DFT results

At the DFT-LDA level, monoclinic Ge₂STe in Cm, monoclinic (biaxial ε∥ = +0.5%, (100) plane) shows a cell volume per atom of 22.4 Å³/atom. According to DFT (r2SCAN), Ti3Al5 in Fmm2 has a cell volume per atom of 16.3 Å³/atom. According to hybrid DFT (HSE06), tetragonal RbNaCdSnS₄ in I4̄, tetragonal has a cell volume per atom of 28.1 Å³/atom. In the lab, SrC2 (I4/mmm) shows a volume of 19.09 Å³/atom (diffraction). At the vdW-DF3-opt1 level, tetragonal SrC₂ in P4₂/mnm, tetragonal shows a cell volume per atom of 19.9 Å³/atom. According to DFT (PBEsol), rhombohedral In₅As₄Sb in R3m, rhombohedral (under uniaxial strain of -0.75% in the [112̄0] direction) has a cell volume per atom of 29.4 Å³/atom. According to OFR2, tetragonal NbPtCu₂ in P4/mmm, tetragonal has a cell volume per atom of 14.2 Å³/atom. Experiment gives SnO (P4/nmm) a volume of 18.13 Å³/atom (296 K, diffraction). According to MACE-MPA-0 (machine-learned potential), cubic SnO in Fm3̄m, cubic has a cell volume per atom of 17.5 Å³/atom. According to DFT (r2SCAN), monoclinic AlGaAsSb in Cc, monoclinic has a cell volume per atom of 25.8 Å³/atom. Measurements on C2HgN2S2 (C2/m) at ambient pressure find a volume of 20.12 Å³/atom (diffraction). At the HSE06+D3 level, C2HgN2S2 in C2/m (at 1.5 GPa) shows a cell volume per atom of 18.7 Å³/atom. At the PET-OMAD-S (machine-learned potential) level, monoclinic AuSbO₄ in C2/c, monoclinic shows a cell volume per atom of 16.6 Å³/atom. At the SevenNet-0 (machine-learned potential) level, Be4SO3 in Amm2 (-2% biaxial strain in the (001) plane) shows a cell volume per atom of 8.6 Å³/atom. According to DFT-LDA, orthorhombic Co₃In₂Ge in Cmmm, orthorhombic has a cell volume per atom of 13.4 Å³/atom. At the AFQMC level, RbKF2 in Fm-3m shows a cell volume per atom of 17.7 Å³/atom. According to PET-OMAD-S (machine-learned potential), CsScGeBr6 in P312 has a cell volume per atom of 37.8 Å³/atom. At the MS0 level, orthorhombic Sc₃Se₂S in Immm, orthorhombic shows a cell volume per atom of 19.8 Å³/atom. According to PET-OMAD-S (machine-learned potential), Ba2Sr3Pd in Immm (-0.8% biaxial strain in the (001) plane) has a cell volume per atom of 46.9 Å³/atom. Experimentally, LaAlO3 (R-3c) has a volume of 11.05 Å³/atom (diffraction). According to SevenNet-0 (machine-learned potential), rhombohedral LaAlO₃ has a cell volume per atom of 11.1 Å³/atom. At the DFT (PBEsol) level, tetragonal Ge₂C in I4₁/amd, tetragonal shows a cell volume per atom of 15.1 Å³/atom. When V3Ir (Pm-3n) is measured, the volume is 13.70 Å³/atom (diffraction). At the DFT-LDA level, A15 V3Ir in Pm-3n shows a cell volume per atom of 13.0 Å³/atom. According to MACE-MPA-0 (machine-learned potential), triclinic Si₅Ge₃ in P1, triclinic has a cell volume per atom of 19.4 Å³/atom. According to MACE-MPA-0 (machine-learned potential), monoclinic SnPbGe₃Si₃ in Pm, monoclinic has a cell volume per atom of 25.2 Å³/atom. At the hybrid DFT (HSE06) level, In5GaAsP3Sb2 in P1 shows a cell volume per atom of 28.0 Å³/atom. At the AM05 level, tetragonal Na₂TlNbO₄ in I4̄2m, tetragonal shows a cell volume per atom of 17.0 Å³/atom. At the DFT (PBEsol) level, tetragonal BeTe in P4₂/mnm, tetragonal (under an applied pressure of 2 GPa) shows a cell volume per atom of 22.4 Å³/atom. In experiments on unstrained HfO2 (P21/c), the volume is 11.53 Å³/atom (diffraction). According to PET-MAD-S 1.6 (machine-learned potential), ferroelectric orthorhombic HfO₂ (under uniaxial strain of -1.5% in the [001] direction) has a cell volume per atom of 11.0 Å³/atom. Experimentally, unstrained CdSe (P63mc) has a volume of 28.05 Å³/atom (diffraction). At the PET-OMat-S (machine-learned potential) level, wurtzite CdSe (biaxial ε∥ = -2%, (101̄0) plane) shows a cell volume per atom of 29.3 Å³/atom. At the TM level, rhombohedral Y₂RuNi₃ in R3̄m, rhombohedral shows a cell volume per atom of 15.5 Å³/atom. In experiments on unstrained Li3N (P6/mmm), the volume is 11.36 Å³/atom (diffraction). According to vdW-DF-cx, cubic Li₃N in Pm3̄m, cubic (under uniaxial strain of +1% in the [001] direction) has a cell volume per atom of 15.1 Å³/atom. According to GAM, orthorhombic Zr₄SiGe in Imma, orthorhombic has a cell volume per atom of 19.4 Å³/atom. At the hybrid DFT (HSE06) level, monoclinic Y₂Fe₂CSi₂ in C2/m, monoclinic (under an applied pressure of 6 GPa) shows a cell volume per atom of 14.5 Å³/atom. At the DFT (PBEsol) level, TiMoNiAl in F-43m shows a cell volume per atom of 13.7 Å³/atom. According to DFT (r2SCAN), tetragonal Ca₃MgCu₂ in P4/mmm, tetragonal (biaxial ε∥ = -0.5%, (100) plane) has a cell volume per atom of 24.9 Å³/atom.